First-principles data

Formula, Symmetry, measured, Method, Result
calcium magnesium nitride, "P-3m1, trigonal", "band gap = 3.2 eV (trigonal P-3m1, powder, 300 K, diffuse reflectance)", HSE, computed E_g (direct) 3.27 eV; mass density 2.97 g/cc; signed distance to the hull of all other phases (positive above) -46 meV/atom
Ta₄Sr₅O₁₅, "P-3m1, trigonal", "band gap = 4.51 eV (powder, optical absorption), band gap = 4.75 eV (hexagonal, powder)", HSE, computed E_g (direct) 4.61 eV; computed E_g (with SOC) 4.47 eV; mass density 7.27 g/cc; signed distance to the hull of all other phases (positive above) 15 meV/atom